formula	space group	case	lab value	theory	remark	volume per atom [Å3/atom]
As$_5$GaSe$_6$Te$_3$	P3m1, No. 156	ε$_{biax}$ = -1.5% in the (0001) plane	-	rev-vdW-DF2	-	24.2
Cu$_5$Nb$_4$V	P4/mmm, No. 123	-	-	SevenNet-l3i5 (machine-learned potential)	-	14.6
CeNi$_2$P$_2$	I4/mmm, No. 139	ε$_{biax}$ = +1.6% in the (100) plane	-	DFT (PBEsol)	-	14.4
C$_2$PbSn	P3m1, No. 156	-	-	r²SCAN+rVV10	-	17.9
Ca$_2$Cu$_2$O$_2$S$_2$Zn	I4/mmm, No. 139	-	-	hybrid DFT (HSE06)	-	14.8
Ge$_2$W	I4/mmm, No. 139	-	-	optB88-vdW	-	15.9
Rh$_5$Sn$_3$	Cmmm, No. 65	ε$_{biax}$ = -1.2% in the (001) plane	-	DFT (r2SCAN)	-	15.8
Ba2MnTeO6	Fm-3m	-	volume 13.82 Å³/atom (2 K, diffraction)	DFT (PBEsol)	-	13.6
NiO$_4$V	C2/m, No. 12	-	-	DFT (r2SCAN)	-	10.9
Mo$_5$Nb	P$\bar{3}$m1, No. 164	-	-	DFT (PBEsol)	-	15.6
Fe2Co5Ni	I4/mmm	-2% uniaxial strain along [001]	-	EAM (force field)	-	11.2
Cl$_2$I$_2$K$_2$Mg	I4/mmm, No. 139	pressure: 2 GPa	-	DFT (LDA)	-	27.3
L12 Ir$_3$U	-	-	volume 16.45 Å³/atom (diffraction)	hybrid DFT (HSE06)	-	16.0
Cs$_3$I$_2$ORb	Immm, No. 71	-	-	DFT (r2SCAN)	-	45.7
Cu$_3$Ti$_5$	P4/mmm, No. 123	-	-	DFT (PBEsol)	-	14.6
NbS$_6$Sn$_2$	C2/m, No. 12	-	-	rev-vdW-DF2	-	22.2
Al$_5$AuMoW	Pmm2, No. 25	-	-	DFT (PBEsol)	-	15.0
trirutile-type MgO$_6$Ta$_2$	-	ε$_{biax}$ = -1.5% in the (001) plane	unstrained MgO6Ta2 (P42/mnm): volume 11.38 Å³/atom (diffraction)	DFT (r2SCAN)	-	11.2
Mo3Cr2	P4/mmm	+2.4% uniaxial strain along [001]	-	PET-OMat-S (machine-learned potential)	-	14.3
CGa$_2$Ti$_6$	Fm$\bar{3}$m, No. 225	-	-	PET-OMat-S (machine-learned potential)	-	15.2
Ge$_2$Pd$_2$U	I4/mmm, No. 139	-	-	PET-OMat-S (machine-learned potential)	not the ground state	18.4
H$_2$KO$_6$RbS$_2$	P1, No. 1	+3% [001] uniaxial strain	-	DFT (r2SCAN)	-	14.4
C$_6$H$_4$FNO$_2$	P1, No. 1	pressure: 2 GPa	-	r²SCAN+D3(BJ)	-	8.8
B1 AlN	-	+0.75% [001] uniaxial strain	unstrained AlN (P63mc): volume 10.43 Å³/atom (diffraction)	DFT (r2SCAN)	-	8.2
BaPbZr2O6	Pmm2	-	-	DFT (r2SCAN)	-	14.8
AlAs$_2$Ga$_3$P$_2$	Fmm2, No. 42	ε$_{biax}$ = +1% in the (100) plane	-	MS2	-	22.1
A15 V3Pd	Pm-3n	+1.5% uniaxial strain along [111]	unstrained V3Pd (Pm-3n): volume 13.96 Å³/atom (diffraction)	MEAM (force field)	-	14.4
ZnHg4S2Se3	I-4m2	-	-	DFT (PBEsol)	-	26.1
Cd4SnS5	I4/mmm	-	-	DFT (r2SCAN)	-	21.2
BeAg2SiS4	P1	-	-	PET-OMAD-S (machine-learned potential)	-	18.6
wurtzite ZnSe	P63mc	-1.5% uniaxial strain along [1-100]	unstrained ZnSe (P63mc): volume 22.39 Å³/atom (diffraction)	DFT (PBEsol)	-	22.2
Hf$_3$MoN$_3$	R3m, No. 160	pressure: 3 GPa	-	DFT (r2SCAN)	-	12.6